First-principles data

crystal	space group	system	functional	remark	result	lab value
(001)-oriented PbHfO3 surface	No. 62	11.6 Å thick	PBEsol	-	surface energy 1.20 J/m²	-
β-SiC	-	-	PET-OMat-S (machine-learned potential)	-	volume 10.5 Å³ per atom	volume 10.35 Å³/atom (diffraction)
Cs2SnI3Cl3	No. 42	-	PET-OMat-S (machine-learned potential)	-	highest zone-centre vibration of the computed cell 259.5 cm⁻¹; energy of mixing from Cs2SnI6 and Cs2SnCl6 in the Fm-3m structure 19.00 meV/atom	-
Mg2SnGeN4	No. 7	-	PBE	-	lattice constant a 5.382 Å; lattice constant b 6.819 Å; lattice constant c 5.743 Å; β of the conventional cell 90.02 °	-
(110)-oriented cubic GaP surface	-	7.8 Å thick	HSE06@PBE	-	ionization energy 5.82 eV	ionisation energy 6.01 eV ((110) face)
(11-20)-oriented GaAlN2 surface	No. 156	7.9 Å thick	PBEsol	-	mean distance to the nearest neighbour 1.863 Å; distance between the film's outermost nuclei 6.433 Å; shortest distance between two atoms 1.780 Å	-
HfVO4	-	(010) thin film, film thickness ca. 13 Å, Miller indices {110} in the underlying tetragonal lattice, S substitution at the outermost O positions	HSE06	doubtful: this k-mesh is coarse for a metal	work function 6.05 eV	-
(11-20)-oriented B2NP surface	No. 160	4.4 Å thick	optB88-vdW	doubtful: it includes the strain energy of another functional's geometry	surface energy 1.18 J/m²	-
Si3CGe2	P3m1	(11-20) surface, 7.3 Å film	PET-OMat-S (machine-learned potential)	-	surface energy 0.58 J/m²	-
AgAl	No. 187	Al_Ag^×, periodic cell with 36 atoms	PBEsol	-	mean outward shift of the defect site's first shell of neighbours 0.001 Å; largest shift of a host atom 0.019 Å	-
Fe5Ni2	C2/m	-	PBEsol	-	volume 10.9 Å³ per atom	-
SnSiGe2O8	No. 3	-	rigid-ion Morse (force field)	-	elastic Debye temperature 646.5 K	-